{"formula": "hcp Li", "sg": "P63/mmc", "case": "+1.5% uniaxial strain along [0001]", "xc": "PET-MAD-S 1.6 (machine-learned potential)", "volume [Å³ per atom]": 21.4, "expt.": "unstrained Li (P63/mmc): volume = 21.34 Å³/atom (78 K, diffraction)"}
{"formula": "Zn₂SSe", "sg": "No. 156", "case": "+0.8% equibiaxial strain in (0001)", "xc": "PBEsol", "volume [Å³ per atom]": 20.9}
{"formula": "B2 BePd", "sg": "Pm-3m", "xc": "r2SCAN", "volume [Å³ per atom]": 11.1, "expt.": "volume = 11.13 Å³/atom (diffraction)"}
{"formula": "hcp hafnium", "case": "+2% equibiaxial strain in (0001)", "xc": "PBE", "volume [Å³ per atom]": 23.2, "expt.": "unstrained Hf (P63/mmc): volume = 22.35 Å³/atom (diffraction)"}
{"formula": "NbSiC₂", "sg": "No. 115", "xc": "PBEsol", "volume [Å³ per atom]": 12.2}
{"formula": "zinc blende gallium antimonide", "sg": "No. 216", "case": "at 1 GPa", "xc": "PBEsol", "volume [Å³ per atom]": 28.0}
{"formula": "B3 zinc oxide", "case": "-1.2% equibiaxial strain in (001)", "xc": "PBEsol", "volume [Å³ per atom]": 11.8, "expt.": "unstrained ZnO (P63mc): volume = 11.90 Å³/atom (293 K, diffraction)"}
{"formula": "AlBaGeH", "sg": "No. 156", "xc": "PET-OMAD-S (machine-learned potential)", "volume [Å³ per atom]": 20.8, "expt.": "volume = 21.32 Å³/atom (300 K, diffraction)"}